Computed values

Formula	Symmetry	Case	Theory	Remark	Result	measured
Ti2Si2TeSe	P4mm	-	sX-LDA	-	N(E) within ~0.2 eV of EF 0.141 states/eV per atom	-
Sc2TiN	Immm, #71	with the lattice vectors of Sc2ZrN	HSE06	-	N(E) within ~0.2 eV of EF 0.476 states/eV per atom; Fermi velocity averaged over the Fermi surface 3.663 10⁵ m/s	-
KTlSi	P-6m2	-	r2SCAN	-	N(E) within ~0.2 eV of EF 0.076 states/eV per atom	-
KCoO2	P4/nmm, #129	-	B3LYP	not the ground state	total magnetic moment per atom 1.00 μB per atom	-
Hf3TaC4	Pmmm, #47	-	PBEsol	-	volume per atom 11.9 Å³ per atom	-
TlSe-type KInS2	-	-	AM05	-	hole effective mass mh* harmonically averaged over directions 1.026 m_0	-
InGaAlP3	Cm	-	HSE06	-	calculated band gap 2.22 eV	-
Ga5AlAs6	P3m1, #156	-	PBEsol	-	calculated band gap 0.54 eV	-
AlB2-type magnesium diboride	P6/mmm, #191	-	HSE06	-	volume per atom 9.5 Å³ per atom	volume = 9.68 Å³/atom (diffraction)
ordered Cd0.75Zn0.25O	P-43m, #215	-	PBEsol+D3(BJ)	-	volume per atom 14.6 Å³ per atom	-
MgIn2TiO6	R3, #146	-	DD-PBE0	-	calculated minimum direct energy gap 4.892 eV	-
Cd5S4Te	I-4	-	HSE06	-	calculated minimum direct energy gap 1.868 eV	CdS0.8Te0.2 (alloy, wurtzite, P63mc): optical gap = 2.0 eV (film, direct allowed transition, optical transmission)
YCuSe2	C2/m, #12	-	r2SCAN	-	static k value 14.3	-
CaZrN2	R-3m, #166	-	PBEsol	-	volume per atom 13.0 Å³ per atom	-
MgMnP	P4/nmm, #129	-	PBEsol+DMFT	-	maximum long-time d-shell magnetic moment in the paramagnetic phase 2.393 Bohr magnetons; largest instantaneous d-shell moment m_inst 2.854 Bohr magnetons	-
W2Mo2GeSi7	P4mm, #99	-	SOGGA11	-	formation energy per atom -0.25 eV atom⁻¹	-